First-principles data

## HgZnSe2 [P3m1]
Stillinger-Weber (force field) results
remark: without LO-TO splitting
highest Γ-point phonon frequency: 317 cm^-1

## spinel Y2CdS4 [Fd-3m, cubic], under biaxial strain of +3% in the (001) plane, other dimensions fixed
r²SCAN results
remark: without LO-TO splitting
highest Γ-point phonon frequency: 307 cm^-1

## VAlB4 [Pmmm]
GGA-PBE results
remark: without LO-TO splitting
highest Γ-point phonon frequency: 950 cm^-1

## InBAlN3 [Cm, monoclinic]
PET-OMAD-S (machine-learned potential) results
remark: without LO-TO splitting
highest Γ-point phonon frequency: 1191 cm^-1

## MnFePtNi [Pmmm]
GGA-PBE results
remark: without LO-TO splitting
highest Γ-point phonon frequency: 267 cm^-1

## tetragonal GeO2, (001) in-plane biaxial strain of -2%
GGA-PBE results
remark: without LO-TO splitting
highest Γ-point phonon frequency: 822 cm^-1
expt.: unstrained GeO2 (rutile-type, P42/mnm): highest zone-centre phonon 873 cm⁻¹ (300 K, micro-Raman spectroscopy)

## Na2CdSe2 [Ibam, orthorhombic]
PET-OMat-S+D3(BJ) (machine-learned potential) results
remark: without LO-TO splitting
highest Γ-point phonon frequency: 204 cm^-1

## L12 Pd3Sn [Pm-3m, cubic]
PET-OMAD-S (machine-learned potential) results
remark: without LO-TO splitting
highest Γ-point phonon frequency: 203 cm^-1

## ordered Ga0.75Al0.25P0.75Sb0.25 [Amm2, orthorhombic]
PET-MAD-S 1.6 (machine-learned potential) results
remark: without LO-TO splitting
highest Γ-point phonon frequency: 444 cm^-1

## Pb3S2Se [Immm, orthorhombic], +0.75% uniaxial deformation along [100]
optB88-vdW results
remark: without LO-TO splitting
highest Γ-point phonon frequency: 191 cm^-1

## ordered HgS0.5Se0.5 [Cm, monoclinic]
SevenNet-0 (machine-learned potential) results
remark: without LO-TO splitting
highest Γ-point phonon frequency: 245 cm^-1

## fluorite CaF2
rev-vdW-DF2 results
remark: without LO-TO splitting
highest Γ-point phonon frequency: 315 cm^-1
expt.: highest zone-centre phonon 323 cm⁻¹ (fluorite, single crystal, 300 K, Raman spectroscopy)

## B2 TiRu, under biaxial strain of +1.6% in the (110) plane, other dimensions fixed
r²SCAN results
remark: without LO-TO splitting
highest Γ-point phonon frequency: 215 cm^-1

## PbHgSeTe [P3m1]
GGA-PBE results
remark: without LO-TO splitting
highest Γ-point phonon frequency: 138 cm^-1

## Ru4PtNi3 [P4/mmm, tetragonal]
PET-OMat-S (machine-learned potential) results
remark: without LO-TO splitting
highest Γ-point phonon frequency: 234 cm^-1

## InGa3Al2N6 [P3m1, trigonal]
PET-OMAD-S (machine-learned potential) results
remark: without LO-TO splitting
highest Γ-point phonon frequency: 794 cm^-1

## MgSnN2 [R3m]
PET-OMAD-S (machine-learned potential) results
remark: without LO-TO splitting
highest Γ-point phonon frequency: 663 cm^-1

## Ga2S3 [R-3c, rhombohedral], (0001) in-plane biaxial strain of +3.6%
GGA-PBE results
remark: without LO-TO splitting
highest Γ-point phonon frequency: 318 cm^-1
expt.: unstrained Ga2S3 (Cc): highest zone-centre phonon 411 cm⁻¹ (powder, infrared spectroscopy)

## InCu7O4 [P2/m, monoclinic]
MACE-MPA-0 (machine-learned potential) results
remark: without LO-TO splitting
highest Γ-point phonon frequency: 590 cm^-1

## TaTiB2 [R-3m, rhombohedral]
MACE-MPA-0 (machine-learned potential) results
remark: without LO-TO splitting
highest Γ-point phonon frequency: 625 cm^-1

## NiCu [Pm-3m], on the lattice of NiAl
PET-OMat-S (machine-learned potential) results
remark: without LO-TO splitting
highest Γ-point phonon frequency: 232 cm^-1

## half-Heusler TiCoAs, under an applied pressure of 2.5 GPa
GGA-PBEsol results
remark: without LO-TO splitting
highest Γ-point phonon frequency: 302 cm^-1

## HfGeO4 [P-4m2, tetragonal]
MACE-MPA-0 (machine-learned potential) results
remark: without LO-TO splitting
highest Γ-point phonon frequency: 708 cm^-1

## Ce2CoAgIn [Pmc21, orthorhombic]
MACE-MPA-0 (machine-learned potential) results
remark: without LO-TO splitting
highest Γ-point phonon frequency: 150 cm^-1

## pyrite-type CdS2
GGA-PBEsol results
remark: without LO-TO splitting
highest Γ-point phonon frequency: 482 cm^-1

## hcp Mg
GGA-PBE results
remark: without LO-TO splitting
highest Γ-point phonon frequency: 261 cm^-1
expt.: highest zone-centre phonon 7.23 THz (hcp, 290 K, Γ3+ mode, from force-constant fit to measured phonon data)

## InS [R3m, rhombohedral], same cell size and shape as InSe
PET-OMat-S+D3(BJ) (machine-learned potential) results
remark: without LO-TO splitting
highest Γ-point phonon frequency: 259 cm^-1
expt.: unstrained InS (Pnnm): highest zone-centre phonon 317.6 cm⁻¹ (single crystal, 300 K, Raman scattering)

## rock-salt CaSe [Fm-3m]
MS2 results
remark: without LO-TO splitting
highest Γ-point phonon frequency: 174 cm^-1
expt.: highest zone-centre phonon 168 cm⁻¹ (single crystal, infrared reflection)

## AlZn [P-6m2, hexagonal]
PET-MAD-S 1.6 (machine-learned potential) results
remark: without LO-TO splitting
highest Γ-point phonon frequency: 237 cm^-1

## ordered Si0.125Ge0.875 [P-43m, cubic], (110) in-plane biaxial strain of +2%
r²SCAN results
remark: without LO-TO splitting
highest Γ-point phonon frequency: 380 cm^-1

## ordered LiInSe0.5S1.5 [C2, monoclinic]
PET-MAD-S 1.6 (machine-learned potential) results
remark: without LO-TO splitting
highest Γ-point phonon frequency: 370 cm^-1

## MgZnO2 [Pmc21], +2% uniaxial strain along [100]
rigid-ion Morse (force field) results
remark: without LO-TO splitting
highest Γ-point phonon frequency: 636 cm^-1